Simulation summary

According to r²SCAN, IrO2 (P4_2/mnm, no. 136) has an a of 4.507 angstrom, a cell length c of 3.178 angstrom, a ρ_calc of 11.54 g/cm^3 and an average nearest-neighbor distance of 1.967 angstrom. When it is measured, a = 4.49, c = 3.14 Å (rutile) and the density is 11.7 g/cm³ (tetragonal, 298 K).
According to GGA-PBEsol, α-quartz GeO2 (P3221) (+0.75% uniaxial strain along [1-100]) has an a of 5.013 angstrom, a cell length c of 5.684 angstrom, a ρ_calc of 4.234 g/cm^3, an average nearest-neighbor distance of 1.752 angstrom, a shortest Ge–neighbor distance in the first coordination shell of 1.752 angstrom and a distance from Ge to its farthest first-shell neighbor of 1.758 angstrom. Measurements on unstrained GeO2 (hexagonal, α-quartz type, P3121) find a density of 4.228 g/cm³. Measurements on unstrained GeO2 (low-quartz structure, hexagonal, P3121) find a = 4.97, c = 5.65 Å.
At the GGA-PBEsol level, thortveitite (Sc2Si2O7) (-1% (001) biaxial strain) shows an a of 6.421 angstrom, a lattice parameter b of 8.417 angstrom, a cell length c of 4.744 angstrom, a ρ_calc of 3.421 g/cm^3, an average nearest-neighbor distance of 1.712 angstrom and a shortest Si–neighbor distance in the first coordination shell of 1.615 angstrom. In experiments on Sc2Si2O7 (C2/m), a = 6.505, b = 8.501, c = 4.68 Å (295 K, powder X-ray diffraction, on the paper's own axes). In experiments on unstrained Sc2Si2O7 (thortveitite, C2/m), the density is 3.3 g/cm³.
At the GGA-PBEsol level, Co3GdB2 (P6/mmm, no. 191) (-3% uniaxial strain parallel to [0001]) shows an a of 5.023 angstrom, a cell length c of 2.877 angstrom, a ρ_calc of 9.396 g/cm^3, an average nearest-neighbor distance of 2.181 angstrom, a shortest B–neighbor distance in the first coordination shell of 2.042 angstrom and a distance from B to its farthest first-shell neighbor of 2.042 angstrom. In experiments on unstrained Co3GdB2 (P6/mmm), a = 5.074, c = 3.039 Å (diffraction).